First-principles data

| formula | symmetry | case | experiment | theory | remark | computed energy band gap [eV] |
|---|---|---|---|---|---|---|
| hafnium germanate | Cmmm, No. 65 | at 20 GPa | - | DFT-LDA | - | 1.9 |
| zinc carbodiimide | C2/m, No. 12 | - | ZnCN2 (I-42d): band gap = 4.32 eV (indirect gap) | evGW@r²SCAN | - | 4.6 |
| HfPdGa | P-6m2, No. 187 | - | - | PBEsol+SOC | - | 0.0 |
| CsLaSTe | R3m, No. 160 | - | - | AM05 | - | 1.6 |
| Ta₂HfVN₄ | P4mm, No. 99 | on the lattice of Ta2NbVN4 | - | vdW-DF-cx | - | 0.0 |
| Cd₃Mg₂Se₂Te₃ | R3m, No. 160 | - | - | HSE | - | 1.4 |
| Hg4CdSeTe4 | R3m | +2.4% shear strain between [11-20] and [0001] | - | WC | - | 0.0 |
| ScAgSn | F-43m, No. 216 | - | - | DFT-LDA | - | 0.0 |
| TiPt2Ga | P63/mmc | - | - | optB88-vdW | - | 0.0 |
| NbRu₃ | R-3m, No. 166 | - | NbRu3 (phase not stated): band gap = 0 eV (a metal, no gap) | r²SCAN+rVV10 | - | 0.0 |
| CsLaTi₂O₆ | C2/m, No. 12 | - | - | SCAN | - | 3.9 |
| cotunnite-type ZrO2 | Pnma | - | ZrO2 (phase not stated): band gap = 5.8 eV (gate oxide) | GGA-PBEsol | - | 2.8 |
| chalcopyrite CuInSe2 | I-42d | -0.8% uniaxial strain along [110] | unstrained CuInSe2 (I-42d): band gap = 1.05 eV (optical absorption) | r²SCAN | doubtful: the gap is so narrow that the bands may be crossed or inverted | 0.0 |
| ZnSnSe | P3m1, No. 156 | on the lattice of HgSnSe | - | HISS | - | 0.0 |
| BaGaAl | P4/nmm | - | - | HISS | - | 0.0 |
| Zn₂PbGeP₄ | I-4, No. 82 | - | - | PBE0 | - | 1.9 |
| MgGa₂ | Fd-3m, No. 227 | - | - | r²SCAN | - | 0.0 |
| thortveitite-type scandium pyrosilicate | - | - | - | DD-RSH-CAM | - | 8.9 |
| wurtzite zinc telluride | P6₃mc, No. 186 | - | ZnTe (P63mc): band gap = 2.3 eV (nanostructure, micro-photoluminescence of single nanowires at room temperature) | r²SCANh | - | 2.5 |
| SrAuO₂ | R-3m, No. 166 | - | - | HSE | - | 0.0 |
| AgZn₂I₅ | P1, No. 1 | at 4.5 GPa | - | PBEsol+D3(BJ) | - | 2.0 |
| Pb₂ZnS₃ | Immm, No. 71 | on the lattice of Pb2CdS3 | - | HISS | - | 1.1 |
| ZnIn₃AsTe₄ | P1, No. 1 | - | - | HISS | - | 1.8 |
| germanium(IV) sulfide | P2₁, No. 4 | - | GeS2 (amorphous): optical gap = 3.07 eV (298 K, Tauc gap) | HSE | - | 3.0 |